compound & space group & case & experiment & method & remark & result \\
\hline
Mn2SSe & C222 & +3.38% shear strain between [001] and [100] & - & DFT-PBE & doubtful: differences from other cells or methods may come from unequal k-meshes, smearings or other settings & largest on-site spin moment 3.893 μB \\
SrPd$_{2}$P$_{2}$ & I4/mmm & - & volume = 17.48 Å³/atom (diffraction) & PET-OMAD-S (machine-learned potential) & - & mean atomic volume 17 A^3/atom \\
rhombohedral BaTiO$_{3}$ & - & [0001], [11$\bar{2}$0] shear strain component = +1.5% & unstrained BaTiO3 (P4mm): band gap = 3.3 eV & PBEsol0 & - & calculated bandgap energy 4.6 eV \\
BaSrZr2O6 & P4/mmm & - & - & MS2 & doubtful: it includes the strain energy of another functional's geometry & formation energy per atom -3.5 eV atom⁻¹ \\
monoclinic GaAlO$_{3}$ & - & [010], [001] shear strain component = +3.6% & GaAlO3 (alloy, R-3c): band gap = 6.45 eV (film, XPS energy-loss onset) & GLLB-SC & - & calculated bandgap energy 6.1 eV \\
Na$_{3}$SbS$_{3}$ & R3c & at 4 gigapascals & - & DFT-PBEsol & - & relative change in volume ΔV/V$_{0}$ -10.98 % \\
cubic perovskite YAlO$_{3}$ & Pm$\bar{3}$m & at 7.5 gigapascals & YAlO3 (P63/mmc) at ambient pressure: volume = 12.34 Å³/atom (diffraction) & MACE-MPA-0 (machine-learned potential) & - & mean atomic volume 10 A^3/atom \\
ZnPbSSe & R3m & - & - & revPBE & - & effective mass of electrons 0.15 m_0 \\
SnGe4Si & Imm2 & -1% biaxial strain in the (001) plane & - & DFT-PBEsol & - & average in-plane stress (σ$_{xx}$ + σ$_{yy}$)/2 (tensile > 0) -1.181 GPa \\
Be2Ge & Fm-3m & +1.5% biaxial strain in the (110) plane & - & LDA (VWN) & - & calculated bandgap energy 0.0 eV \\
BaSi$_{2}$ & P6/mmm & - & volume = 26.87 Å³/atom (diffraction) & PET-MAD-S 1.6 (machine-learned potential) & - & mean atomic volume 25 A^3/atom \\
ordered In$_{0.5}$Ga$_{0.5}$Sb & P3m1 & - & - & DFT-PBEsol & - & lowest optical phonon frequency at Γ (imaginary shown as negative) 31.15 cm^-1 \\
AsSbSTe2 & R3m & at 4 GPa & - & PBE+D3(BJ) & - & mean atomic volume 25 A^3/atom \\
monoclinic ZrO2 & P21/c & +3% biaxial strain in the (001) plane, other dimensions held & unstrained ZrO2 (monoclinic, P21/c): smallest direct gap = 5.3 eV (electron energy loss spectroscopy) & DFT (r2SCAN) & - & calculated smallest direct gap 4.118 eV \\
ScAlN2 & P-6m2 & - & - & WC & - & calculated smallest direct gap 1.632 eV \\
Se & C2/m & - & - & DFT (r2SCAN) & - & average Fermi velocity 5.885 10⁵ m/s \\